- TaWNiCu [Pmmm]: PBEsol (remark: without LO-TO splitting) highest-frequency Γ mode without LO–TO splitting 236 1/cm
- HfTi2SiC4 [P3m1]: PBEsol (remark: without LO-TO splitting) highest-frequency Γ mode without LO–TO splitting 805 1/cm
- TaPt [Pmma], +2% uniaxial strain along [001], other dimensions held: EAM (force field) (remark: doubtful: it relaxed to a cell whose proportions differ from the given one's by over 8%; without LO-TO splitting) highest-frequency Γ mode without LO–TO splitting 154 1/cm
- gittinsite (CaZrSi2O7): PBEsol (remark: without LO-TO splitting) highest-frequency Γ mode without LO–TO splitting 1017 1/cm
- N3SO2F (fluorosulfonyl azide) [Cc]: rVV10 (remark: without LO-TO splitting) highest-frequency Γ mode without LO–TO splitting 2163 1/cm
- BN [F-43m], +1.5% shear strain between [110] and [001]: HSE06 (remark: without LO-TO splitting) highest-frequency Γ mode without LO–TO splitting 1103 1/cm [measured: unstrained BN (zinc blende (cubic), F-43m): highest zone-centre phonon = 1056 cm⁻¹ (Raman scattering)]
- InGaAsSb [P3m1]: r2SCAN (remark: without LO-TO splitting) highest-frequency Γ mode without LO–TO splitting 221 1/cm
- Co3NiGeSi3 [R3]: r2SCAN (remark: without LO-TO splitting) highest-frequency Γ mode without LO–TO splitting 421 1/cm
- zinc-blende BeS [F-43m], +2% biaxial strain in the (110) plane: HSE06 (remark: without LO-TO splitting) highest-frequency Γ mode without LO–TO splitting 567 1/cm
- Au2Ag2SnSb [I4mm], on the lattice of Au2Cu2SnSb: SevenNet-l3i5 (machine-learned potential) (remark: without LO-TO splitting) highest-frequency Γ mode without LO–TO splitting 198 1/cm
- BaKAuF6 [C2], on the lattice of BaAgAuF6: SevenNet-0 (machine-learned potential) (remark: without LO-TO splitting) highest-frequency Γ mode without LO–TO splitting 581 1/cm
- TlZnRhI6 [P312]: PET-MAD-S 1.6 (machine-learned potential) (remark: without LO-TO splitting) highest-frequency Γ mode without LO–TO splitting 197 1/cm
- TiV2C [Cmcm]: HSE06 (remark: without LO-TO splitting) highest-frequency Γ mode without LO–TO splitting 565 1/cm
- Sr3Sc2O5Te [P4/mmm]: N12 (remark: without LO-TO splitting) highest-frequency Γ mode without LO–TO splitting 740 1/cm
- ScAlSi [Cmcm]: PBEsol (remark: without LO-TO splitting) highest-frequency Γ mode without LO–TO splitting 397 1/cm
- MgAlIn2 [I-4m2], +3% biaxial strain in the (001) plane, other dimensions held: PBEsol (remark: without LO-TO splitting) highest-frequency Γ mode without LO–TO splitting 178 1/cm